DFT results

HSE06 run on orthorhombic Ag₃AlS₄ (#42) finished: calculated band gap Eg = 0.0 eV
r2SCAN+D3(BJ) run on trigonal W₂VS₅Te (#156), using the W₂ZrS₅Te cell parameters finished: elastic constant C13 = 5.70 GPa, elastic constant C33 = 29.91 GPa, elastic constant C44 = 13.17 GPa, largest atomic spin magnetic moment = 1.162 Bohr magnetons, polycrystalline Poisson's ratio ν (Hill average) = 0.182
r2SCAN run on monoclinic Cu₂CdSnSeTe₃ (#8), uniaxial [100] strain of -3% (remark: doubtful: the gap is so narrow that the bands may be crossed or inverted) finished: calculated minimum direct energy gap = 0.124 eV
r2SCAN run on tetragonal MnZn (#123) (remark: doubtful) finished: average volume per atom = 14 Å^3/atom; vs observed: MnZn (Pm-3m): volume 14.47 Å³/atom (diffraction)